{"formula": "Al₃AsIn₃P₅", "sg": "#156", "xc": "PET-OMAD-S (machine-learned potential)", "V/N [A^3/atom]": 23.2}
{"formula": "A-type Y2O3", "sg": "P-3m1", "case": "+0.75% uniaxial strain along [1-100]", "xc": "BEEF-vdW", "V/N [A^3/atom]": 13.9, "experiment": "unstrained Y2O3 (Ia-3): volume 15.07 Å³/atom (298 K, diffraction)"}
{"formula": "FeSbV", "sg": "#194", "xc": "SevenNet-0 (machine-learned potential)", "remark": "doubtful: the cells may differ in a second way, such as a distortion that only some of them made, so their differences needn't come from the stated change", "V/N [A^3/atom]": 14.6}
{"formula": "WZ InP", "case": "+0.5% uniaxial strain parallel to [11̄00]", "xc": "DFT (r2SCAN)", "V/N [A^3/atom]": 25.8, "experiment": "unstrained InP (F-43m): volume 25.41 Å³/atom (diffraction)"}
{"formula": "CoO₃Sr₂", "sg": "#71", "xc": "DFT (r2SCAN)", "V/N [A^3/atom]": 14.3}
{"formula": "La₃P₂S", "sg": "#71", "xc": "WC", "V/N [A^3/atom]": 26.3}
{"formula": "FO₃SeY", "sg": "#11", "xc": "PET-MAD-S 1.6 (machine-learned potential)", "V/N [A^3/atom]": 16.7}
{"formula": "O₅Ta₂", "sg": "#65", "case": "relaxed from Cmmm", "xc": "DFT (LDA)", "V/N [A^3/atom]": 13.6, "experiment": "O5Ta2 (Pmmm): volume 12.73 Å³/atom (diffraction)"}
{"formula": "AsClMg₄Se₂", "sg": "#139", "xc": "PBEsol+D3", "V/N [A^3/atom]": 20.3}
{"formula": "AgHfNbO₅", "sg": "#15", "xc": "MACE-MPA-0 (machine-learned potential)", "V/N [A^3/atom]": 16.2}
{"formula": "Ag₂HgS₂SeSnTe", "sg": "#1", "xc": "MACE-MPA-0 (machine-learned potential)", "V/N [A^3/atom]": 28.6}
{"formula": "PdPtSb₂", "sg": "#164", "xc": "AM05", "V/N [A^3/atom]": 20.3}
{"formula": "Ta₇Ti", "sg": "#123", "xc": "r2SCAN+rVV10", "V/N [A^3/atom]": 17.7}
{"formula": "AgBiCa", "sg": "#216", "xc": "DFT (PBEsol)", "V/N [A^3/atom]": 26.9}
{"formula": "AgCu2Sn4", "sg": "R-3m", "xc": "SevenNet-0 (machine-learned potential)", "V/N [A^3/atom]": 22.0}
{"formula": "Al₃As₂Ga₂P₃", "sg": "#160", "case": "ε_biax = -0.5% in the (0001) plane", "xc": "DFT (PBEsol)", "V/N [A^3/atom]": 21.1}